## Na2ZnHfSeS3 (space group Cm)
B1WC results
calculated direct gap E_g,dir: 2.988 eV

## Ba2SrZnS4 (space group P2/m)
HSE06 results
calculated direct gap E_g,dir: 2.569 eV

## ordered ZnSe0.2Te0.8 (space group R3m, No. 160)
vdW-DF3-opt2 results
calculated direct gap E_g,dir: 0.569 eV

## Ag2BaSiS4 (space group I222, No. 23)
HSE06 results
remark: doubtful
calculated direct gap E_g,dir: 2.625 eV
harmonic mean of the directional hole effective masses: 0.519 m₀
experiment: Ag2BaSiS4 (I-42m): smallest direct gap = 2.7 eV (powder, diffuse reflectance)

## La2O3 (space group R-3)
r2SCAN results
calculated direct gap E_g,dir: 4.258 eV
experiment: La2O3 (C-form, Ia-3): optical gap = 5.6 eV (film, onset of strong absorption, UV absorption edge)

## Ti2La2O7 (space group C2/m, No. 12)
LDA results
calculated direct gap E_g,dir: 4.078 eV
experiment: Ti2La2O7 (P21): optical gap = 4.0 eV

## CsRbOsO2F4 (space group Cm), +3% biaxial strain in the (001) plane
MS2 results
calculated direct gap E_g,dir: 1.688 eV

## BiZrLaO6 (space group P312, No. 149)
SCAN results
calculated direct gap E_g,dir: 2.264 eV